Computed values

1. Mo₃NbS₄Se₄ in Pmm2, no. 25: rev-vdW-DF2 DOS within ~0.4 eV of EF 0.335 states/eV per atom
2. chalcopyrite magnesium silicon diphosphide: DFT-HSE06 computed largest Eg near the Fermi energy 2.002 eV, computed HOMO-LUMO energy gap ΔEHL 2.002 eV; vs experimental value: band gap = 2.34 eV (chalcopyrite, UV-vis-NIR transmittance)